Computed values

formula; space group; case; method; remark; result; measured
Cu2W2O7; P-1; -; DFT-r2SCAN; -; net magnetic moment μ 0.0 Bohr magnetons per atom; -
Ba3O(CO4); I4/mcm; (112) surface plane; DFT-r2SCAN; -; surface formation energy 0.6 J m⁻²; -
GaSbTe; Pnma; -; DFT-r2SCAN; -; enthalpy of formation -0.2 eV per atom; -
OsNb3Mo2Te8; P1; -; r2SCAN+rVV10; -; "site magnetic moment (max.) 0.23 μB; magnetization 0.00 T; magnitude of the spin polarization at the Fermi level 0.00 %; min(E_non-FM) − E_FM -8 meV per magnetic atom"; -
bixbyite Al2O3; Ia-3; -; DFT-HSE06; -; enthalpy of formation -3.1 eV per atom; Al2O3 (α, R-3c): formation enthalpy -1675 kJ/mol (298 K)
Ga2Al8As5P5; C2; -; DFT-HSE06; -; enthalpy of formation -0.6 eV per atom; -
CsRbSn2I4Br2; P21; -; r2SCAN+rVV10; -; "shallow-acceptor binding energy (hydrogenic effective-mass model) 0.7 meV; effective Bohr radius of a hydrogenic acceptor 164.0 Å; E_b (hydrogenic donor) 1.8 meV; donor Bohr radius 60.8 Å; static relative permittivity ε_r screening a point charge 64.7"; -
TlZn2RhSe4; R-3m; -; DFT-r2SCAN; -; atomic volume 23 Å³/atom; -
Bi2MgTe4; Cmc21; (130) surface plane; r2SCAN+rVV10; -; surface formation energy 0.4 J m⁻²; -
K5Li3Ba4Mg4H24; R3m; -; DFT-r2SCAN; -; "calculated density 2.60 g/cm^3; energy relative to the most stable decomposition products 65 meV per atom; cohesion energy 2.42 eV per atom"; -
Fe3Ir2; C2/m; -; DFT-r2SCAN; -; "site magnetic moment (max.) 3.03 μB; magnetization 0.00 T; magnitude of the spin polarization at the Fermi level 0.00 %; min(E_non-FM) − E_FM -83 meV per magnetic atom"; -
NiRuTe4; P21/c; (100) surface plane; r2SCAN+rVV10; -; surface formation energy 0.8 J m⁻²; -
Sc2Te2Se; Immm; -; DFT-r2SCAN; -; "modulus of elasticity in shear 30 GPa; elastic modulus (E) 72 GPa"; -
Ti4CuAu3; P4mm; -; DFT-r2SCAN; -; enthalpy of formation -0.4 eV per atom; -
Al16O3; P3m1; -; r2SCAN+rVV10; -; "calculated density 2.81 g/cm^3; energy relative to the most stable decomposition products 106 meV per atom; cohesion energy 4.38 eV per atom; electronic DOS g(E_F) 0.27 per eV per atom"; -
CdIn2S4; Fd-3m; -; a learned potential, on slabs that it relaxed and DFT didn't; -; "Wulff-averaged surface energy from slabs optimized by a machine learning interatomic potential without DFT relaxation 0.70 J m⁻²; relative area of the predominant {hkl} family on the equilibrium crystal shape (ECS), from MLIP-optimized slabs without DFT reoptimization 59 %; equilibrium crystal shape (ECS) flatness (slabs relaxed by ML potential, not DFT) 1; equilibrium morphology elongation (slabs optimised with an ML potential, not with DFT) 1; equilibrium morphology sphericity (slabs optimised by ML potential, not by DFT) 0.97"; -
K3SeF; Pnma; -; DFT-HSE06; -; atomic volume 28 Å³/atom; -
Ag7ZnMnIn7Te12Se4; P1; -; r2SCAN+rVV10; -; atomic volume 31 Å³/atom; -
Ba3SnS5; I4/mcm; -; DFT-r2SCAN; -; bulk modulus 39 GPa; -
BeZrN2; P3m1; -; DFT-r2SCAN; -; atomic volume 11 Å³/atom; -
Y2Po3; R-3m; -; DFT-HSE06; -; "calculated direct gap E_g^dir 2.01 eV; calculated E_g^SOC 0.56 eV"; -
LuO(OH); P21/m; -; DFT-r2SCAN; -; "calculated density 8.35 g/cm^3; energy relative to the most stable decomposition products -19 meV per atom; cohesion energy 5.93 eV per atom"; -
Ca2ThN2; R-3m; -; r2SCAN+rVV10; -; net magnetic moment μ 0.0 Bohr magnetons per atom; -
IrInSi3P4; P1; -; DD-r2SCANH with spin-orbit coupling; -; calculated E_g 1.8 eV; -
PdIn14Ge6S28; P-1; (010) surface plane; DFT-r2SCAN; perhaps lowered by a distortion; surface formation energy 0.3 J m⁻²; -
Mg4Ni3O8; Cmmm; -; DFT-HSE06; -; calculated E_g 2.0 eV; -
CsLaTaNbO7; Pc; -; DFT-r2SCAN; -; atomic volume 16 Å³/atom; -
Ta28HgTe4Se4; Cmcm; -; r2SCAN+rVV10; -; enthalpy of formation -0.3 eV per atom; -
MgSiO3 post-perovskite; Cmcm; nitrogen dopant on an oxygen site; the study of a defect (r2SCAN, against HSE06's band edges); -; E_form (mid-gap Fermi level, growth conditions favoring the defect) 1.43 eV; -
GaAlO3; Pna21; (001) surface; DFT-r2SCAN; may be polar; surface formation energy 1.8 J m⁻²; -
CuInSnS4; Imma; -; DFT-HSE06; -; "calculated direct gap E_g^dir 1.50 eV; calculated E_g^SOC 1.32 eV"; "CuInSnS4 (I-4): band gap 1.4 eV (nanostructure, UV-vis absorption); CuInSnS4 (alloy, Fd-3m): band gap 1.52 eV (UV-vis-NIR spectroscopy)"
Pb2GeO4; P42/mbc; (110) surface plane; DFT-r2SCAN; -; ionisation energy 4.5 eV; -